- NiZn₃ in No. 139: r2SCAN+rVV10 density of states within about 0.2 eV of the Fermi energy 0.268 states/eV per atom, average v_F 8.272 10⁵ m/s
- Pb₃Sn₂S₃Se₂ in No. 160, 2 GPa: revPBE0 atomic volume 26.6 Å^3/atom
- Ag2HgGeS2Se2 in Fmm2: PET-OMAD-S (machine-learned potential) lowest zone-center optical phonon frequency (negative if imaginary) 21.31 1/cm
- ordered Cd₀.₅Zn₀.₅S in No. 31: DFT (r2SCAN) (remark: without LO-TO splitting) highest-frequency Γ mode without LO–TO splitting 322 1/cm
- Ag₄C₂S₃O₃ in No. 6: hybrid DFT (HSE06) (remark: doubtful: it includes the strain energy of another functional's geometry) ΔH_mix relative to Ag₂CO₃ (P21/m) and Ag₂CS₃ (P21/m) -31.82 meV per atom
- AlBN₂ in No. 115: PET-MAD-S 1.6 (machine-learned potential) (remark: without LO-TO splitting) highest-frequency Γ mode without LO–TO splitting 961 1/cm
- SrCaIr4Ge4 in Cmmm, +0.5% biaxial strain in the (001) plane: DFT (r2SCAN) unit cell dimension a 5.940 angstrom, length of lattice vector b 10.61 angstrom, unit cell dimension c 5.898 angstrom, density 10.60 g cm⁻³, mean nearest-neighbor separation 2.616 angstrom, shortest Ge nearest-neighbour distance 2.458 angstrom
- Bi₂Si₂O₇ in No. 12: DFT-PBEsol total (electronic + ionic) dielectric constant 17.0
- ordered Cs₁.₅Rb₀.₅NaSb in No. 156: DFT (LDA) (remark: doubtful: it includes the strain energy of another functional's geometry) E_form -0.46 eV/atom
- ScAuGe in No. 216, [111] axis strained uniaxially by -0.8%: r2SCANh calculated band gap E_g 0.64 eV
- TiNi₂P₂ in No. 164: DFT-PBEsol (remark: without LO-TO splitting) highest-frequency Γ mode without LO–TO splitting 396 1/cm
- ZrAl2 in P6/mmm, -1.5% uniaxial strain along [1-100]: DFT-PBEsol calculated band gap E_g 0.00 eV [experiment: unstrained ZrAl2 (P63/mmc): band gap = 0 eV (a metal, no gap)]
- ordered ZnS₀.₂₅Te₀.₇₅ in No. 8: hybrid DFT (HSE06) calculated band gap E_g 1.72 eV
- B₃As₂Sb in No. 119, +2% equibiaxial strain in (001), other strain components zero: DD-RSH-CAM calculated band gap E_g 1.33 eV
- ordered Mg₀.₅Zn₀.₅O in No. 123, 15 GPa: GLLB-SC calculated minimum vertical band gap 5.136 eV [experiment: Mg0.5Zn0.5O (alloy, P63mc): band gap = 4.5 eV (film)]
- LaTlO₃ in No. 194: r2SCAN+D3(BJ) (remark: without LO-TO splitting) highest-frequency Γ mode without LO–TO splitting 594 1/cm
- Cr2Fe in P-3m1, at 2.5 GPa: DFT-PBEsol atomic volume 10.8 Å^3/atom
- CdMnS₂ in No. 25: DFT-PBEsol (remark: not the ground state) Θ_D (elastic) 232.7 K
- BeCdZn₂S₄ in No. 121: DFT (LDA) effective mass of electrons 0.21 m_0
- PdAu₄Sn in No. 12: hybrid DFT (HSE06) E_form -0.16 eV/atom
- Al₂NP in No. 160, (0001) biaxial strain, ε = -3.6%: r2SCAN+rVV10 atomic volume 14.1 Å^3/atom
- beta-cristobalite aluminium phosphate: hybrid DFT (HSE06) E_form -2.77 eV/atom [experiment: AlPO4 (phase not stated): formation enthalpy = -1733.8 kJ/mol (single crystal, 298 K)]
- Mg₂CdTe₃ in No. 36: r2SCAN+D3(BJ)-ATM calculated band gap E_g 2.53 eV
- Ca₃BAsO₃ in No. 194: PBEsol+D3(BJ) (remark: doubtful: it includes the strain energy of another functional's geometry) E_form -2.52 eV/atom
- CsScS₂ in No. 194, 6 GPa: DFT (r2SCAN) unit cell dimension a 3.744 angstrom, unit cell dimension c 15.48 angstrom, density 4.275 g cm⁻³, mean nearest-neighbor separation 2.750 angstrom, shortest S nearest-neighbour distance 2.569 angstrom, maximum distance from S to its first-shell neighbors 2.569 angstrom
- Li₂GeSe₃ in No. 44, (001) biaxial strain, ε = +2%: DFT (r2SCAN) atomic volume 24.0 Å^3/atom
- Ta₃Tl in No. 123: DFT-PBEsol lowest zone-center optical phonon frequency (negative if imaginary) 107.5 1/cm
- ordered Mg₀.₅Cd₀.₂₅Zn₀.₂₅O in No. 115, 8 GPa: DFT-PBEsol (remark: without LO-TO splitting) highest-frequency Γ mode without LO–TO splitting 646 1/cm
- Zn₂SnSe₄ in No. 82, 6 GPa: DFT-PBEsol lowest zone-center optical phonon frequency (negative if imaginary) 63.83 1/cm
- Ti₂Sn in No. 194: DFT (LDA) atomic volume 17.3 Å^3/atom [experiment: volume = 17.81 Å³/atom (diffraction)]
- Cd2HgSeTe2 in Cm, +3.38% shear strain between [001] and [010]: hybrid DFT (HSE06) calculated band gap E_g 0.81 eV
- ordered Sn₀.₁₂₅Ge₀.₆₂₅Si₀.₂₅ in No. 35, (001) biaxial strain, ε = +4.5%: GFN1-xTB (tight binding) atomic volume 25.5 Å^3/atom